Computed values

formula & symmetry & system & functional & remark & result & lab value \\
\hline
BaRuFeSe₆ & P312 & - & DFT-PBEsol & - & density ρ 5.740 g/cc; mean nearest-neighbour (NN) spacing 2.486 Å; lattice parameter a 6.614 Å; lattice parameter c 5.865 Å; mean distance d_avg of the 2 nearest atoms from the Se site 2.394 Å & - \\
FeAsF₆ & R3̄ & - & DFT-r2SCAN & not the ground state & density ρ 3.786 g/cc; mean nearest-neighbour (NN) spacing 1.954 Å; lattice parameter c 13.88 Å; mean distance d_avg of the 6 nearest atoms from the As site 2.044 Å & - \\
Ga₅Al₃P₈ & R3m & - & DFT-r2SCAN & - & density ρ 3.451 g/cc; mean nearest-neighbour (NN) spacing 2.363 Å; lattice parameter a 3.863 Å; lattice parameter c 75.67 Å; mean distance d_avg of the 4 nearest atoms from the P site 2.365 Å & - \\
YbCo2 & Fd-3m & - & DFT-PBEsol & - & density ρ 11.25 g/cc & - \\
KInS3 & Cmc21 & - & DFT-PBEsol & - & density ρ 3.334 g/cc; mean nearest-neighbour (NN) spacing 2.465 Å; lattice parameter a 6.904 Å; cell length b 10.31 Å; lattice parameter c 7.002 Å; mean distance d_avg of the 2 nearest atoms from the In site 2.864 Å & - \\
Pt6AuAs & Fm-3m & - & DFT-r2SCAN & - & density ρ 19.06 g/cc; mean nearest-neighbour (NN) spacing 2.811 Å; lattice parameter a 7.951 Å; mean distance d_avg of the 12 nearest atoms from the As site 2.811 Å & - \\
Li2Cu2SeTe & P-6m2 & - & DFT-HSE06 & - & density ρ 5.143 g/cc; mean nearest-neighbour (NN) spacing 2.633 Å; lattice parameter a 4.244 Å; lattice parameter c 7.193 Å; mean distance d_avg of the 12 nearest atoms from the Li site 3.040 Å & - \\
Mg₄Bi₆O₁₃ & Amm2 & - & DFT-r2SCAN & - & density ρ 7.280 g/cc; mean nearest-neighbour (NN) spacing 2.013 Å; lattice parameter a 7.200 Å; cell length b 15.95 Å; lattice parameter c 6.192 Å; mean distance d_avg of the 7 nearest atoms from the Mg site 2.525 Å & - \\
Mg₂AgZn₃ & R3̄m & - & DFT-r2SCAN & - & density ρ 5.860 g/cc; mean nearest-neighbour (NN) spacing 2.731 Å; lattice parameter a 5.139 Å; lattice parameter c 13.10 Å; mean distance d_avg of the 6 nearest atoms from the Ag site 2.640 Å & - \\
PdPt & C2/m & - & DFT-r2SCAN & - & density ρ 16.61 g/cc; mean nearest-neighbour (NN) spacing 2.752 Å; lattice parameter a 9.186 Å; cell length b 2.766 Å; lattice parameter c 4.818 Å; β (conventional cell) 100.1 deg & - \\
BaZnIn₃ & I4̄m2 & - & DFT-r2SCAN & - & density ρ 6.492 g/cc; mean nearest-neighbour (NN) spacing 3.042 Å; lattice parameter a 4.819 Å; lattice parameter c 12.05 Å; mean radius of the first coordination shell around the indium site 2.878 Å & - \\
GaSbSSe3 & P1 & - & DFT-r2SCAN & - & density ρ 4.339 g/cc; mean nearest-neighbour (NN) spacing 2.366 Å; lattice parameter a 5.907 Å; cell length b 5.998 Å; lattice parameter c 6.467 Å; mean distance d_avg of the 4 nearest atoms from the Sb site 2.471 Å & - \\
Ir2Bi2SeS & P21 & - & DFT-HSE06 & - & density ρ 12.56 g/cc; mean nearest-neighbour (NN) spacing 2.537 Å; lattice parameter a 6.226 Å; cell length b 6.227 Å; lattice parameter c 6.228 Å; β (conventional cell) 90.74 deg & - \\
Mg₂ZnS₂Te & Cmc2₁ & - & DFT-r2SCAN & - & density ρ 3.430 g/cc; mean nearest-neighbour (NN) spacing 2.439 Å; lattice parameter a 12.23 Å; cell length b 7.161 Å; lattice parameter c 6.760 Å; mean nearest-neighbour (NN) distance of tellurium for a coordination number of 4 2.710 Å & - \\
Nb3Rh & Fm-3m & - & DFT-r2SCAN & - & density ρ 9.490 g/cc; mean nearest-neighbour (NN) spacing 2.789 Å; lattice parameter a 6.440 Å; minimum distance from Rh to any other atom 2.789 Å & - \\
TaRh₂Al & P4/mmm & - & DFT-r2SCAN & - & density ρ 11.93 g/cc; mean nearest-neighbour (NN) spacing 2.624 Å; lattice parameter a 2.885 Å; lattice parameter c 6.920 Å; mean distance d_avg of the 12 nearest atoms from the Ta site 2.819 Å & - \\
V₂TaSi₂ & P4/mbm & - & DFT-r2SCAN & - & density ρ 8.115 g/cc; mean nearest-neighbour (NN) spacing 2.454 Å; lattice parameter a 6.564 Å; lattice parameter c 3.219 Å; mean distance d_avg of the 4 nearest atoms from the Ta site 2.584 Å & - \\
MgCaZn₃Te₅ & Imm2 & - & DFT-r2SCAN & - & density ρ 4.617 g/cc; mean nearest-neighbour (NN) spacing 2.728 Å; lattice parameter a 4.447 Å; cell length b 4.454 Å; lattice parameter c 32.63 Å; mean distance d_avg of the 4 nearest atoms from the Te site 2.765 Å & - \\
Mg₂Be₃STe₄ & R3m & - & DFT-r2SCAN & - & density ρ 4.096 g/cc; mean nearest-neighbour (NN) spacing 2.420 Å; lattice parameter a 4.098 Å; lattice parameter c 51.68 Å; mean radius of the first coordination shell around the beryllium site 2.412 Å & - \\
InB₂P₃ & P3m1 & - & DFT-r2SCAN & - & density ρ 3.962 g/cc; mean nearest-neighbour (NN) spacing 2.051 Å; lattice parameter a 3.143 Å; lattice parameter c 11.24 Å; mean distance d_avg of the 4 nearest atoms from the In site 3.025 Å & - \\
CaAg₂ & Imma & - & DFT-r2SCAN & - & density ρ 6.145 g/cc; mean nearest-neighbour (NN) spacing 2.902 Å; lattice parameter a 4.678 Å; cell length b 7.283 Å; lattice parameter c 8.116 Å; mean distance d_avg of the 4 nearest atoms from the Ag site 2.776 Å & a = 4.68, b = 7.26, c = 8.14 Å (diffraction, on the paper's own axes) \\
RbInS2 & I-4m2 & - & DFT-r2SCAN & - & density ρ 3.975 g/cc; mean nearest-neighbour (NN) spacing 2.730 Å; lattice parameter a 3.928 Å; lattice parameter c 14.32 Å; mean distance d_avg of the 8 nearest atoms from the Rb site 3.453 Å & - \\
Hf₄Ta₂Nb₂SiGe₃ & C2 & - & DFT-r2SCAN & - & density ρ 11.52 g/cc; mean nearest-neighbour (NN) spacing 2.741 Å; lattice parameter a 5.433 Å; cell length b 14.73 Å; lattice parameter c 5.433 Å; β (conventional cell) 91.02 deg & - \\
MgHfN₂ & Pnma & - & DFT-r2SCAN & - & density ρ 7.427 g/cc; mean nearest-neighbour (NN) spacing 2.087 Å; lattice parameter a 6.358 Å; cell length b 4.404 Å; lattice parameter c 7.372 Å; minimum distance from Mg to any other atom 2.119 Å & - \\
LiLaS₂ & R3̄m & - & DFT-HSE06 & - & density ρ 3.793 g/cc; mean nearest-neighbour (NN) spacing 2.837 Å; lattice parameter a 4.146 Å; lattice parameter c 18.53 Å; mean distance d_avg of the 6 nearest atoms from the S site 2.848 Å & - \\
half-Heusler TiPtGe & F4̄3m & +1% strain applied along the [001] axis & DFT-HSE06 & - & density ρ 10.02 g/cc; mean nearest-neighbour (NN) spacing 2.571 Å; shortest Pt–neighbor distance in the first coordination shell 2.571 Å; maximum distance from Pt to its first-shell neighbors 2.571 Å; average transverse strain -0.370 % & - \\
Ni₅Sn & Cmmm & - & DFT-r2SCAN & - & density ρ 9.588 g/cc; mean nearest-neighbour (NN) spacing 2.488 Å; lattice parameter a 3.671 Å; cell length b 10.73 Å; lattice parameter c 3.624 Å; mean distance d_avg of the 12 nearest atoms from the Sn site 2.598 Å & - \\
CaMgLaWO₆ & Cm & - & DFT-r2SCAN & - & density ρ 5.971 g/cc; mean nearest-neighbour (NN) spacing 2.040 Å; lattice parameter a 9.721 Å; cell length b 5.934 Å; lattice parameter c 5.506 Å; β (conventional cell) 122.2 deg & - \\
Na4CuNCl2 & Immm & - & DFT-r2SCAN & - & density ρ 2.309 g/cc; mean nearest-neighbour (NN) spacing 2.339 Å; lattice parameter a 3.649 Å; cell length b 6.896 Å; lattice parameter c 13.74 Å; mean radius of the first coordination shell around the sodium site 2.379 Å & - \\
CdSnO₃ & C2/m & - & r²SCAN+rVV10 & - & density ρ 6.928 g/cc; mean nearest-neighbour (NN) spacing 2.045 Å; lattice parameter a 12.04 Å; cell length b 3.240 Å; lattice parameter c 7.169 Å; β (conventional cell) 106.8 deg & CdSnO3 (perovskite type, Pnma): density = 7.615 g/cm³ (X-ray cell volume) \\
AgSb3O6 & P2/m & - & DFT-PBEsol & - & density ρ 6.343 g/cc; mean nearest-neighbour (NN) spacing 2.081 Å; cell length b 5.216 Å; lattice parameter c 6.938 Å; β (conventional cell) 90.56 deg; mean radius of the first coordination shell around the antimony site 2.296 Å & - \\
SrSnC & P4/nmm & - & DFT-r2SCAN & - & density ρ 5.210 g/cc; mean nearest-neighbour (NN) spacing 2.266 Å; lattice parameter a 4.070 Å; lattice parameter c 8.403 Å; mean radius of the first coordination shell around the carbon site 2.034 Å & - \\